Calculated properties

SnSi2Ge3 in Cc, +1.5% biaxial strain in the (001) plane, other dimensions held | PBE (remark: doubtful: the gap is so narrow that the bands may be crossed or inverted) | theoretical bandgap: 0.12 eV
PtRb$_{2}$C$_{2}$ in P$\bar{3}$m1, fixed K$_{2}$PtC$_{2}$ cell | TPSS | electron band mass: 0.32 m0
hexagonal close-packed iridium, under 20 GPa pressure | r2SCAN | electronic density of states near the Fermi level (within about 0.2 eV): 1.058 states/eV per atom
AlBa2NbO6 in P4/mmm | r2SCAN | bulk modulus B: 170 GPa
CdPbS$_{2}$ in P4/mmm | LDA | electronic density of states near the Fermi level (within about 0.2 eV): 0.153 states/eV per atom | mean Fermi speed: 6.771 10⁵ m/s | VRH shear modulus G: 34.54 GPa | E$_{VRH}$: 89.61 GPa | elastic constant C$_{11}$: 117.4 GPa | elastic constant C$_{12}$: 74.53 GPa
TaFeN$_{2}$ in P$\bar{6}$m2 | PBE | density: 10.69 g/cm^3 | ⟨d$_{NN}$⟩: 2.172 Å | a-axis lattice constant: 2.944 Å | length of lattice vector c: 5.480 Å | Fe-site bond length averaged over the 6 nearest neighbours: 2.205 Å
GaBP$_{2}$ in P$\bar{4}$m2, under 15 GPa pressure | WC | theoretical bandgap: 0.00 eV
LiCl in P63mc | LDA | lowest optical phonon frequency at Γ (imaginary shown as negative): 77.20 cm⁻¹
SiO2 in C2 | PBEsol | formation energy from the elements: -2.84 eV per atom; vs experimental value: SiO2 (α-quartz): formation enthalpy = -910.7 kJ/mol (298 K, assessed for consistency with phase equilibria)
TaHfN$_{2}$ in P4/nmm | PBE | lowest optical phonon frequency at Γ (imaginary shown as negative): 56.33 cm⁻¹
InSbS$_{4}$ in Cmmm, under 8 GPa pressure | PBEsol | a-axis lattice constant: 8.040 Å | unit-cell parameter b: 8.317 Å | length of lattice vector c: 3.803 Å | density: 4.765 g/cm^3 | ⟨d$_{NN}$⟩: 2.461 Å | shortest S–neighbor distance in the first coordination shell: 2.434 Å
CoIrSi$_{4}$ in R$\bar{3}$m, under 1.5 GPa pressure | r2SCAN | a-axis lattice constant: 3.844 Å | length of lattice vector c: 19.32 Å | density: 7.325 g/cm^3 | ⟨d$_{NN}$⟩: 2.305 Å | Ir-site bond length averaged over the 8 nearest neighbours: 2.442 Å
Ge3Si3N8 in R3, -2.4% biaxial strain in the (0001) plane | PBEsol+D3 | theoretical lowest direct band-gap energy E$_{dir}$: 3.223 eV
PbSiF6 in R-3, +1% biaxial strain in the (10-10) plane, other dimensions held | LDA | energy difference ΔE with respect to the unstrained lattice: 0.383 meV atom⁻¹ | average in-plane stress (tensile positive): 0.740 GPa
Ge$_{7}$Si$_{5}$ in Cm | PBEsol | a-axis lattice constant: 14.64 Å | unit-cell parameter b: 3.933 Å | length of lattice vector c: 9.393 Å | density: 4.146 g/cm^3 | ⟨d$_{NN}$⟩: 2.391 Å | β (conventional cell): 106.0 °
TiWO5 in Amm2, +2.4% biaxial strain in the (010) plane | PBE | energy difference ΔE with respect to the unstrained lattice: 19.21 meV atom⁻¹ | average in-plane stress (tensile positive): 9.490 GPa
SnSi$_{2}$CGe$_{2}$ in Imm2, -1% (001) biaxial strain | PBEsol (remark: doubtful: the k-mesh, or the interpolation on it, may be too coarse) | electronic density of states near the Fermi level (within about 0.2 eV): 0.239 states/eV per atom
vanadium nitride (VN) in P6$_{3}$/mmc, -1% (0001) biaxial strain | r2SCAN (remark: without LO-TO splitting) | maximum zone-center phonon frequency (no LO-TO splitting): 609 cm⁻¹
ordered Ge$_{0.9}$Si$_{0.1}$ in I$\bar{4}$m2, sheared by +3.6% between the [001] and [100] axes | HSE06 | theoretical lowest direct band-gap energy E$_{dir}$: 0.796 eV
Mn$_{3}$Se$_{2}$Te in P3m1 | PBE | theoretical bandgap: 0.00 eV
NiAu$_{2}$Fe in P4/mmm | PET-OMat-S (machine-learned potential) (remark: not the ground state; without LO-TO splitting) | maximum zone-center phonon frequency (no LO-TO splitting): 205 cm⁻¹
barium triselenide (BaSe$_{3}$) in P$\bar{4}$2$_{1}$m, +3% strain applied along the [100] axis | PET-OMat-S (machine-learned potential) | cell volume per atom: 30.0 Å^3/atom; vs experimental value: unstrained BaSe3 (P-421m): volume = 28.15 Å³/atom (diffraction)
Bi$_{2}$Y in Cmce | PBE | a-axis lattice constant: 6.490 Å | unit-cell parameter b: 6.372 Å | length of lattice vector c: 17.88 Å | density: 9.109 g/cm^3 | ⟨d$_{NN}$⟩: 3.186 Å | shortest Y–neighbor distance in the first coordination shell: 3.234 Å
NbWO4 in Cmmm, -2.4% uniaxial strain along [100], other dimensions held | PBEsol (remark: doubtful: the average over energy may be far from the value at the Fermi level itself, and can even change the other way) | electronic density of states near the Fermi level (within about 0.2 eV): 0.456 states/eV per atom